Simulation summary

Task: estimate the DFT-r2SCAN result for tetragonal Mg₂CoH₅.
Answer: atomic volume 7.9 Å^3/atom

Task: estimate the DFT-r2SCAN result for A15 Ti₃Pt.
Answer: atomic volume 15.9 Å^3/atom
When it is measured, the volume is 15.91 Å³/atom (diffraction).

Task: estimate the r2SCAN+rVV10 result for ScO₂(11-1) in C2/m.
Answer: γ_surf 1.22 J/m²

Q: What does DFT-HSE06 give for zinc-blende InP in F-43m?
A: The magnetic moment per atom is 0.00 μ_B/atom.

Q: What does derived from the RPA on the spins' coupling (on r2SCAN+U's orbitals) give for Li₂Cr₄Si₄O₁₃ in P-1?
A: The energy gain of the best antiparallel spin arrangement over parallel alignment in the random phase approximation is 23 meV per magnetic atom.

Task: estimate the DFT-r2SCAN result for Nb2BS in P63/mmc.
Answer: bulk modulus K 191 GPa

Task: estimate the DFT-r2SCAN result for CsGdS₄ in P4/nbm.
Answer: largest atomic magnetic moment 6.99 μ_B, net magnetization 0.00 T and energy of the lowest non-ferromagnetic order relative to the ferromagnetic state -4 meV per magnetic atom

Task: estimate the the RPA on the spins' coupling (on r2SCAN+U's orbitals) result for Ni₂Mn₃O₈ in C2/m.
Answer: E_AFM − E_FM (RPA) -70 meV per magnetic atom

Q: What does r2SCAN+rVV10 give for CaPbTe₂(100) in P4/mmm?
A: The γ_surf is 0.55 J/m².

Q: What does DFT-r2SCAN give for κ-Co3AlC in Pm-3m?
A: The mass per unit volume is 6.97 g/cm³, the energy above the convex hull of competing phases is 112 meV atom⁻¹, the cohesive energy is 5.18 eV per atom and the electronic DOS g(E_F) is 0.35 per eV per atom.

Task: estimate the r2SCAN+U result for CuV₅O₁₂ in C2.
Answer: shear elastic modulus 33 GPa and elastic modulus (E) 86 GPa

Task: estimate the DFT-r2SCAN result for TlCu₃S₂ in C2/m.
Answer: E_form -0.29 eV per atom
Experiment gives TlCu3S2 (C2/m) a formation enthalpy of -145.8 kJ/mol (298 K, EMF).